Computed values

We ran PBE+U on the chromium tungsten oxide Cr6WO12 in R-3 and found that its a-axis length is 11.39 Å and its lattice parameter c is 7.510 Å. When CdHgTe2 in R3m is calculated with GGA-PBEsol, the average volume per atom is 34 A^3/atom. We ran HSE on LaGdO2Se in P3m1 (same cell size and shape as LaGdO2S) and found that its largest local magnetic moment (spin contribution) is 6.853 μ_B. When the strontium tin sulfide Sr2SnS4 in Ama2 (-1.2% equibiaxial strain in (010)) is calculated with GGA-PBEsol, the calculated direct band gap is 2.521 eV. We ran GGA-PBEsol on the lithium tantalum niobium oxide Li2TaNbO6 in R3 and found that its hole eff. mass (directional harmonic avg.) is 2.063 m₀. When ordered MgS0.5Se0.5 in P3m1 (pressurized to 2 GPa) is calculated with GGA-PBE, the average volume per atom is 24 A^3/atom. We ran GGA-PBEsol on GeSiN2O in Cm and found that its shortest Ge–neighbor distance in the first coordination shell is 1.763 Å and its distance from Ge to its farthest first-shell neighbor is 1.836 Å. We ran rigid-ion Morse (force field) on ZrGe2O6 in C222 (remark: without LO-TO splitting) and found that its highest-frequency Γ mode without LO–TO splitting is 1058 cm^-1. When the Y-Sc-Pb compound YScPb in I4/mmm is calculated with GGA-PBE, the near-Fermi-level density of states (DOS, window half-width ≈ 0.2 eV) is 1.335 states/eV per atom, the G_Hill is 34.51 GPa, the polycrystalline Young's modulus (Hill) is 86.81 GPa, the C11 is 91.59 GPa, the C12 is 47.43 GPa and the C13 is 30.74 GPa. We ran SCAN on magnesite (MgCO3) (remark: doubtful: it includes the strain energy of another functional's geometry) and found that its formation energy from the elements is -2.3 eV per atom. Experimentally, it has a formation enthalpy of -1097 kJ/mol, or -2.274 eV/atom (298 K). We ran PBE0@PBE on Sb2Se3 in Pnma (-2% equibiaxial strain in (100)) (remark: doubtful: the k-points may have missed a band edge, or a crossing of bands) and found that its calculated direct band gap is 1.979 eV. Measurements on unstrained Sb2Se3 (orthorhombic, Pnma) find a smallest direct gap of 1.17 eV (298 K). We ran GGA-PBE on ordered Ge0.625Sn0.375 in P3m1 (-2.4% strain applied along the [0001] axis) and found that its a-axis length is 4.328 Å, its lattice parameter c is 13.78 Å, its calculated density is 5.344 g/cm3, its ⟨dNN⟩ is 2.562 Å, its shortest Sn–neighbor distance in the first coordination shell is 2.639 Å and its distance from Sn to its farthest first-shell neighbor is 2.837 Å. When half-Heusler ZrCoBi (+0.75% strain applied along the [110] axis) is calculated with GW (G₀W₀@PBE), the calculated band-gap energy is 1.2 eV. When NaCl-type RbCl is calculated with r2SCAN+rVV10, the VRH Poisson's ratio is 0.304, the longitudinal wave speed cL in a polycrystal is 3.287 km s⁻¹, the polycrystalline transverse sound velocity is 1.746 km s⁻¹ and the ΘD (elastic) is 177.3 K. When it is measured, the Poisson's ratio is 0.297 (isotropic average of measured elastic constants), the longitudinal speed of sound is 3.093 km/s (NaCl structure, polycrystal, derived from elastic constants and density, VRH average), the transverse speed of sound is 1.65 km/s (rock salt, 300 K, Hill average of single-crystal elastic constants, resonance) and the Debye temperature is 161.5 K (rock salt, from elastic constants). When the Co-Cu-Al compound CoCuAl2 in P4/mmm is calculated with EAM (force field) (remark: without LO-TO splitting), the highest-frequency Γ mode without LO–TO splitting is 332 cm^-1. We ran SevenNet-l3i5 (machine-learned potential) on the aluminum indium oxide AlInO3 in R-3c and found that its average volume per atom is 10 A^3/atom. We ran GGA-PBE on a nanosheet of Sb2S3 (in-plane strain: +2.4%, biaxial) (remark: doubtful) and found that its hole eff. mass (directional harmonic avg.) is 0.514 m₀. When the cesium sodium manganese fluoride CsNa3Mn2F12 in P-4m2 is calculated with PBE+U, the average volume per atom is 16 A^3/atom. We ran HSE06@PBE on GaAlBN3 in P3m1 (at 6 GPa) and found that its calculated band-gap energy is 4.8 eV. We ran GGA-PBE on 6H-SiC (+1% equibiaxial strain in (0001)) and found that its average volume per atom is 11 A^3/atom. Measurements on unstrained SiC (6-layer polytype, P63mc) find a volume of 10.36 Å³/atom (diffraction). When BaPd2P2 in P4/mmm (at 0.5 GPa) is calculated with CHGNet 0.3.0 (machine-learned potential), the average volume per atom is 21 A^3/atom. When AgGaSeTe in P4/mmm is calculated with PBE+D4, the near-Fermi-level density of states (DOS, window half-width ≈ 0.2 eV) is 0.409 states/eV per atom and the average Fermi velocity is 8.354 10⁵ m/s. When WMo3Se4Te4 in Imm2 (+1.5% equibiaxial strain in (010)) is calculated with rVV10, the effective mass of electrons is 0.63 m₀. We ran PBE+U on the gadolinium copper phosphide Gd4Cu5P7 in I-42m and found that its a-axis length is 5.291 Å and its lattice parameter c is 19.84 Å. We ran PW91 on Si2N2O in Cmc21 (remark: doubtful: it includes the strain energy of another functional's geometry) and found that its formation energy from the elements is -1.6 eV per atom. In the lab, it shows a formation enthalpy of -925 kJ/mol (sinoite, 298.15 K). When alpha-Si3N4 in P31c (-3% strain along the [1-100] axis, no transverse cell relaxation) is calculated with GGA-PBEsol, the strain energy is 12.08 meV per atom and the uniaxial stress σ (positive in tension) is -12.35 GPa. We ran GGA-PBEsol on rutile (TiO2) (-1.5% equibiaxial strain in (001)) and found that its strain perpendicular to the (001) plane is 1.048 %. We ran GGA-PBEsol on the tungsten molybdenum chromium carbide W2MoCrC4 in Pmm2 and found that its average volume per atom is 10 A^3/atom. We ran GLLB-SC on ordered AlP0.75As0.25 in Cm (-1.2% strain applied along the [010] axis) and found that its hole eff. mass (directional harmonic avg.) is 0.363 m₀. We ran PBE+D3(BJ) on Al4TeSe2S in P3m1 and found that its lowest zone-center optical phonon frequency (negative if imaginary) is 22.00 cm^-1. We ran GGA-PBE on τ2-Cr3Al9Si and found that its largest local magnetic moment (spin contribution) is 0.000 μ_B. When HfSi3O8 in P2 (+1.5% biaxial strain in the (001) plane, other dimensions held) is calculated with GGA-PBE, the mean in-plane stress (negative in compression) is 8.426 GPa.